HSE12s+SOC run on trigonal Sb₂Sc₃Se (#164), same cell size and shape as Y₃Sb₂Se (remark: doubtful: the k-mesh, or the interpolation on it, may be too coarse) finished: density of electronic states g(E) within roughly 0.2 eV on either side of the Fermi level = 0.411 states/eV per atom
MS2 run on hexagonal CuNbSn (#194) finished: density of electronic states g(E) within roughly 0.2 eV on either side of the Fermi level = 0.906 states/eV per atom
AM05 run on hexagonal STi₂ (#194) finished: density of electronic states g(E) within roughly 0.2 eV on either side of the Fermi level = 0.700 states/eV per atom
SCAN run on trigonal AlGa₂N₂Sb (#156) finished: density of electronic states g(E) within roughly 0.2 eV on either side of the Fermi level = 0.181 states/eV per atom
optB88-vdW run on monoclinic Ag₂Al₂Cu₃ (#12) finished: density of electronic states g(E) within roughly 0.2 eV on either side of the Fermi level = 0.255 states/eV per atom
HISS run on orthorhombic Ba₃Cu₂O₅ (#71) finished: density of electronic states g(E) within roughly 0.2 eV on either side of the Fermi level = 0.132 states/eV per atom
HSE06+D3(BJ) run on trigonal ordered CuGaS₁.₅Te₀.₅ (#156) finished: density of electronic states g(E) within roughly 0.2 eV on either side of the Fermi level = 0.061 states/eV per atom
DFT (LDA) run on Ti4ZnInN2 (P-6m2) finished: density of electronic states g(E) within roughly 0.2 eV on either side of the Fermi level = 0.457 states/eV per atom
LDA (VWN) run on monoclinic ordered Al₀.₅In₀.₅P₀.₂₅As₀.₇₅ (#12) finished: density of electronic states g(E) within roughly 0.2 eV on either side of the Fermi level = 0.432 states/eV per atom
hybrid DFT (HSE06) run on h-Al₂Ti, (100) biaxial strain, ε_∥ = -3%, ε_⊥ = 0 finished: density of electronic states g(E) within roughly 0.2 eV on either side of the Fermi level = 0.279 states/eV per atom, E_strain = 26.94 meV/atom, average in-plane stress (σ_xx + σ_yy)/2 (tensile > 0) = -9.877 GPa
hybrid DFT (HSE06) run on trigonal IrRu (#156) finished: density of electronic states g(E) within roughly 0.2 eV on either side of the Fermi level = 0.708 states/eV per atom
DFT-PBEsol run on tetragonal CuGeMn₂ (#123) finished: density of electronic states g(E) within roughly 0.2 eV on either side of the Fermi level = 0.477 states/eV per atom, average Fermi velocity = 3.488 10⁵ m/s, spin polarisation in the vicinity of the Fermi level = -18.10 %, isotropic shear modulus μ (Hill approximation) = 84.59 GPa, aggregate Young's modulus Y (VRH) = 217.9 GPa, elastic stiffness coefficient c11 = 243.2 GPa
DFT (r2SCAN) run on tetragonal As₂Cr₃O₂Sr₂ (#119), pressure: 12 GPa finished: density of electronic states g(E) within roughly 0.2 eV on either side of the Fermi level = 0.227 states/eV per atom, spin polarisation in the vicinity of the Fermi level = 2.78 %, largest on-site spin moment = 3.158 Bohr magnetons; vs experiment: As2Cr3O2Sr2 (I4/mmm) at ambient pressure: ordered moment 3.1 μB (for Cr, 4 K, neutron powder diffraction)
hybrid DFT (HSE06) run on Rh3NiGa2 (P-3m1) finished: density of electronic states g(E) within roughly 0.2 eV on either side of the Fermi level = 0.181 states/eV per atom, spin polarisation in the vicinity of the Fermi level = -15.19 %, largest on-site spin moment = 1.384 Bohr magnetons
WC run on trigonal CMo₂ (#164), (10-10) biaxial strain, ε = +0.75% finished: density of electronic states g(E) within roughly 0.2 eV on either side of the Fermi level = 0.488 states/eV per atom, average Fermi velocity = 6.230 10⁵ m/s, E_strain = 2.496 meV/atom, average in-plane stress (σ_xx + σ_yy)/2 (tensile > 0) = 4.238 GPa
GFN1-xTB (tight binding) run on rhombohedral AlAs₄B₃ (#160), pressure: 4 GPa finished: density of electronic states g(E) within roughly 0.2 eV on either side of the Fermi level = 0.063 states/eV per atom
BEEF-vdW run on tetragonal AuTa (#129) (remark: doubtful) finished: density of electronic states g(E) within roughly 0.2 eV on either side of the Fermi level = 0.800 states/eV per atom
DFT-PBEsol run on Cr3Si-type Nb₃Rh finished: density of electronic states g(E) within roughly 0.2 eV on either side of the Fermi level = 0.788 states/eV per atom
DFT (r2SCAN) run on hexagonal AsRh (#194), same cell size and shape as RhSb finished: density of electronic states g(E) within roughly 0.2 eV on either side of the Fermi level = 0.691 states/eV per atom, average Fermi velocity = 5.600 10⁵ m/s
r2SCAN+SOC run on Hf8Pd (I4/mmm), at 3 GPa finished: density of electronic states g(E) within roughly 0.2 eV on either side of the Fermi level = 1.317 states/eV per atom
optPBE-vdW run on rhombohedral Cu₂MgSr (#160) finished: density of electronic states g(E) within roughly 0.2 eV on either side of the Fermi level = 0.472 states/eV per atom, average Fermi velocity = 6.111 10⁵ m/s
r2SCAN+D3(BJ) run on trigonal MoNbS₃Se (#156), +1.5% uniaxial deformation along [11-20], cell otherwise fixed finished: density of electronic states g(E) within roughly 0.2 eV on either side of the Fermi level = 0.491 states/eV per atom, E_strain = 2.562 meV/atom, stress along the uniaxial loading direction (positive for tension) = 2.755 GPa
DFT (r2SCAN) run on tetragonal ordered Hf₀.₅Zr₀.₅TaGe (#107), +0.5% uniaxial deformation along [110] finished: density of electronic states g(E) within roughly 0.2 eV on either side of the Fermi level = 0.402 states/eV per atom, E_strain = 0.498 meV/atom, stress along the uniaxial loading direction (positive for tension) = 1.613 GPa
DFT (r2SCAN) run on Ta2Ni2Sn (Cmmm) finished: density of electronic states g(E) within roughly 0.2 eV on either side of the Fermi level = 0.639 states/eV per atom